DFT results

HSE06+BSE gives cesium indium molybdenum oxide (CsInMo2O8) (P-3m1, #164) a binding energy of the lowest direct exciton of 2.506 eV, an energy of the lowest bright exciton of 3.974 eV and a refractive index at 589 nm with excitons of 1.789. PET-OMat-S (machine-learned potential) predicts that Mg3As2O8 (Cmce, #64) has a volume of 11 Å³/atom. hybrid DFT (HSE06) predicts that Ag4Cd2SiGeS8 (Pm, #6) (+2% biaxial strain parallel to (001), zero out-of-plane strain) has a theoretical band gap of 2.0 eV. EAM (force field) gives the Co-Pt-Ni compound Co4PtNi (P-6m2, #187) a bulk modulus of 184 GPa. DFT (PBEsol) gives the Ce-Ni compound CeNi (Cmcm, #63) a bulk modulus of 66 GPa. Experimentally, it has a bulk modulus of 22 GPa (powder, 298 K, X-ray diffraction in a diamond anvil cell). DFT (r2SCAN) predicts that KLaI4 (P4/mmm) has a volume of 44 Å³/atom. mBEEF predicts that indium aluminum fluoride (In2AlF6) (C2/m, #12) (remark: doubtful: it includes the strain energy of another functional's geometry) has a formation energy of -2.9 eV/atom. DFT (PBEsol) predicts that the Fe-Ni-Zn compound FeNi4Zn3 (P4/mmm, #123) has a net magnetic moment of 0.4 μB/atom. PET-OMat-S (machine-learned potential) predicts that beryllium mercury sulfide (BeHg3S4) (I-42m, #121) has a bulk modulus of 58 GPa. DFT (r2SCAN) gives CsRb4CuSb2 (R-3m) a volume of 41 Å³/atom. rVV10 predicts that lead zinc telluride (PbZnTe2) (R3m, #160) ((0001) plane strained biaxially by -2%) (remark: doubtful) has a mean electron effective mass of 0.33 m_e. hybrid DFT (HSE06) predicts that Pt4MgGa5 (Cm) (-1% uniaxial strain along [001]) has a density of states within about 0.2 eV of the Fermi level of 0.214 states/eV per atom, an energy relative to the unstrained cell of 0.761 meV/atom and a uniaxial stress, positive in tension of -1.446 GPa. MS-PBEl gives NbVB2 (P-1) (remark: doubtful: it includes the strain energy of another functional's geometry) a formation energy of -0.8 eV/atom. GFN1-xTB (tight binding) gives CuPt-ordered Ga2PAs (under 1.5 GPa) (remark: without LO-TO splitting) a highest zone-center phonon frequency of 315 cm-1. GLLB-SC gives pyrochlore-type indium pyrosilicate a hole mass (harmonic mean over directions) of 1.696 m_e. rVV10 gives chloranil (C6Cl4O2) (under 4.5 GPa) (remark: doubtful) a mean electron effective mass of 2.23 m_e. SevenNet-0 (machine-learned potential) gives K2FeFCl4 (P4/mmm, #123) (remark: not the ground state) a bulk modulus of 19 GPa. SevenNet-l3i5 (machine-learned potential) gives the W-Ga compound WGa12 (Im-3, #204) a volume of 18 Å³/atom. DFT (r2SCAN) predicts that magnesium mercury zinc sulfide (Mg2HgZn2S5) (I-4m2, #119) has a formation energy of -1.1 eV/atom. DFT (r2SCAN) gives CaGa2Po4 (I422, #97) a density of states within about 0.2 eV of the Fermi level of 0.031 states/eV per atom. DFT (r2SCAN) predicts that HfZr2In (P4/mmm) has a volume of 22 Å³/atom. hybrid DFT (HSE06) gives FeS6F2 (P-1, #2) (moments aligned ferromagnetically) a largest spin moment on one atom of 3.669 μB. hybrid DFT (HSE06) predicts that the Ir-Ni compound IrNi4 (I4/mmm, #139) has a theoretical band gap of 0.0 eV. MACE-MPA-0 (machine-learned potential) gives Cd2SnGeSb4 (Ama2, #40) a shear modulus (Hill average) of 10.56 GPa, a Young's modulus (Hill average) of 29.10 GPa, a Poisson's ratio (Hill average) of 0.378, a longitudinal speed of sound in a polycrystal of 3.158 km/s, a transverse speed of sound in a polycrystal of 1.399 km/s and an elastic Debye temperature of 144.0 K. PBEsol+D4 predicts that KRb3Li4Te4 (Fmm2) has a volume of 30 Å³/atom. hybrid DFT (HSE06) predicts that CoNi12Au3 (P4/mmm) (remark: doubtful: the cell isn't fully relaxed) has a formation energy of 0.0 eV/atom. GW (G0W0 from PBEsol) gives GeSiO4 (Cmmm, #65) a theoretical band gap of 5.6 eV. MACE-MPA-0 (machine-learned potential) predicts that barium lanthanum carbide (BaLaC) (P4/nmm, #129) has a formation energy of 0.2 eV/atom. SevenNet-l3i5 (machine-learned potential) gives the Ca-Co-Cu compound Ca2Co2Cu (Immm, #71) (remark: doubtful: it relaxed to a cell whose proportions differ from the given one's by over 8%; without LO-TO splitting) a highest zone-center phonon frequency of 237 cm-1. DFT (r2SCAN) gives barium titanium selenide (P3m1, #156) a formation energy of -1.4 eV/atom. DFT (PBEsol) predicts that rock-salt NaF (Fm-3m) (+1.6% biaxial strain in the (001) plane, other dimensions held) has a lowest optical phonon at the zone centre (negative if imaginary) of 215.2 cm⁻¹, a mean electronic relative permittivity of 1.876, a long-wavelength refractive index (mean over directions) of 1.370 and a birefringence (extraordinary less ordinary index) of -0.003. In the lab, unstrained NaF (Fm-3m) shows an electronic permittivity of 1.7 (table mostly at 300 K) and a refractive index of 1.34 (average index). hybrid DFT (HSE06) gives CuFe2IO6 (R3) (on the lattice of CuNi2IO6) a net magnetic moment of 1.0 μB/atom.